crystal	space group	system	expt.	method	remark	total magnetic moment per atom [μ_B/atom]
FeCoPdNi	P4mm	-	FeCoPdNi (alloy, Fm-3m): saturation moment per atom 1.453 μB (50 K, isothermal magnetization)	DFT-r2SCAN	-	1.46
monoclinic NbV<sub>3</sub>O<sub>8</sub> (niobium vanadium oxide)	P2/m	-	-	DFT-PBE	-	0.33
α-cobalt	P6<sub>3</sub>/mmc	-	saturation moment per atom 1.72 μB (extrapolated to 0 K)	DFT (LDA)	-	1.50
RbNiCl3	P63/mmc	-3% biaxial strain in the (0001) plane	-	DFT-HSE06	-	0.40
Mn3Se2	P4mm	-	-	DFT-r2SCAN	-	2.61
rhombohedral FeCuC<sub>2</sub>O<sub>6</sub>	R-3	under biaxial strain of -2.25% in the (0001) plane	-	WC	-	0.50
cubic AuMn intermetallic	Pm-3m	-	-	DFT-PBE	not the ground state	2.07
monoclinic K<sub>2</sub>Mn<sub>3</sub>GaO<sub>8</sub> (potassium manganese gallium oxide)	C2/m	-	-	PBE+U	-	0.71
rhombohedral TiCrCN	R3m	under biaxial strain of -3% in the (0001) plane	-	DFT (LDA)	doubtful	0.00
ReTe<sub>2</sub> (rhenium ditelluride)	-	ultrathin sheet, using the WTe<sub>2</sub> cell parameters	-	DFT-PBE	-	0.30
cubic LiMn<sub>2</sub>S<sub>4</sub> (lithium manganese sulfide)	Fd-3m	-1.5% strain applied along the [110] axis	-	DFT-PBE	-	0.72
cubic LaFeO<sub>3</sub> (lanthanum orthoferrite)	Pm-3m	3 GPa	LaFeO3 (orthorhombic perovskite, Pnma) at ambient pressure: saturation moment per atom 0.0088 μB (single crystal, in a saturating field, weak ferromagnetic moment of canted antiferromagnet, bulk)	DFT-PBE	-	0.53